Computed values

Q: What does r²SCAN+rVV10 give for As2 Ge1 Se5 [#166] (no spin)?
A: The mean atomic volume is 22.9 Å^3/atom.

Q: What does r2SCAN give for Ba3 Ir2 O9 [#166]?
A: The mean atomic volume is 14.0 Å^3/atom.

Q: What does r2SCAN give for NbO(PO4) [Cc]?
A: The mean atomic volume is 12.9 Å^3/atom.
When NbO(PO4) (P4/n) is measured, the volume is 11.97 Å³/atom (diffraction).

Q: What does r2SCAN give for ScF3 (scandium trifluoride) [#182]?
A: The mean atomic volume is 14.2 Å^3/atom.
In experiments on ScF3 (Pm-3m), the volume is 16.15 Å³/atom (300 K, diffraction).

Task: estimate the r²SCAN+rVV10 result for In2SnSe [R3m].
Answer: mean atomic volume 33.2 Å^3/atom

Task: estimate the r2SCAN result for Nb3 Te4 V2 [#8].
Answer: mean atomic volume 23.0 Å^3/atom

Task: estimate the r²SCANh result for Mn3 O5 Y1 [#194].
Answer: mean atomic volume 12.8 Å^3/atom

Task: estimate the r²SCAN+U result for O24 Ti15 Y1 [#1].
Answer: mean atomic volume 11.3 Å^3/atom

Q: What does r2SCAN give for Ba1 Mn2 N2 [#143]?
A: The mean atomic volume is 17.3 Å^3/atom.

Q: What does r²SCAN+rVV10 give for Bi2 Mg1 Pd1 [#156]?
A: The mean atomic volume is 25.5 Å^3/atom.

Task: estimate the r2SCAN result for MnPtSb [F-43m].
Answer: mean atomic volume 20.0 Å^3/atom
Experiment gives it a volume of 19.81 Å³/atom (diffraction).

Task: estimate the r2SCAN result for Br1 Cl1 F8 K2 Rb4 Se2 Zr2 [#99].
Answer: mean atomic volume 25.7 Å^3/atom